a (110)-oriented rutile HfO$_{2}$ surface (13.8-Å-thick slab) was studied in r2SCAN, where its theoretical min. direct gap equals 4.419 eV. In experiments on bulk HfO2 (monoclinic, P21/c), the smallest direct gap is 5.61 eV (powder, 300 K, diffuse reflectance).
a (010)-oriented VTaO$_{5}$ surface (P2$_{1}$/m, monoclinic) (5.6-Å-thick slab) was studied in HSE06, where its theoretical min. direct gap equals 3.670 eV.
a (010)-oriented Na$_{2}$Te surface (Pnma, orthorhombic) (9.6-Å-thick slab) was studied in PBE0@PBE, where its theoretical min. direct gap equals 3.023 eV.
Within HSE06@PBE, a sheet of Ge3Si3P4As2 (Cm) (1 layer) is found to have a theoretical min. direct gap of 2.498 eV.
a (110)-oriented tetragonal GaAgS$_{2}$ surface (7.9-Å-thick slab) was studied in HSE06@PBE, where its theoretical min. direct gap equals 2.874 eV. As measured, bulk GaAgS2 (I-42d) has a band gap of 2.75 eV (298 K).
Within MS2, Mo$_{2}$WSi$_{6}$ (C222, orthorhombic) (remark: doubtful: the gap is so narrow that the bands may be crossed or inverted) is found to have a theoretical min. direct gap of 0.606 eV.
a (11$\bar{2}$0)-oriented WZ InP surface (6.3-Å-thick slab) was studied in PBE, where its theoretical min. direct gap equals 1.477 eV. Measurements on InP (P63mc) find a band gap of 1.42 eV (nanostructure, 300 K, photoluminescence).
Within HSE06, cristobalite-type GeO$_{2}$ (P4$_{1}$2$_{1}$2, tetragonal) is found to have a theoretical min. direct gap of 5.119 eV. In the lab, GeO2 (rutile, P42/mnm) shows a band gap of 4.68 eV.